Experimentally, Co0.75Mn0.25 (alloy, Fm-3m) has an ordered moment of 0.6 μB (for Co, average moment). At the PBEsol level, MnCo3 (space group R-3m) shows a density of states within about 0.4 eV of the Fermi level of 1.344 states/eV per atom, a spin polarisation near the Fermi level of -33.72 % and a largest spin moment on one atom of 2.667 μB.
According to r2SCAN, a Cd substitutional on Ga (site 3 of 3) in orthorhombic Y2CoGa8 (space group Cmmm, No. 65) (1 out of 24) has a density of states within about 0.4 eV of the Fermi level of 0.284 states/eV per atom.
According to vdW-DF2, Ti8C5 (space group R-3m) has a density of states within about 0.4 eV of the Fermi level of 0.529 states/eV per atom.
At the LDA level, a Te substitutional on Sb (next to 1 Ga and 3 In) in trigonal InGa2AsSb2 (space group P3m1, No. 156) (1 out of 8) shows a density of states within about 0.4 eV of the Fermi level of 0.124 states/eV per atom.
According to PBEsol, neutral interstitial H in trigonal AgAl (space group P3m1, No. 156) (32-atom supercell) has a density of states within about 0.4 eV of the Fermi level of 0.331 states/eV per atom.
According to r2SCAN+rVV10, neutral antisite Mo on the Ti sublattice in trigonal TiMoS2Se2 (space group P3m1, No. 156) (24-atom supercell) has a density of states within about 0.4 eV of the Fermi level of 0.321 states/eV per atom.
At the r2SCAN level, rhombohedral ZnGeAs2 (space group R3m, No. 160) shows a density of states within about 0.4 eV of the Fermi level of 0.139 states/eV per atom.
According to PBEsol, a neutral missing Mo atom in orthorhombic ordered W0.5Mo0.5Si2 (space group Cmmm, No. 65) (36-atom supercell) has a density of states within about 0.4 eV of the Fermi level of 0.135 states/eV per atom.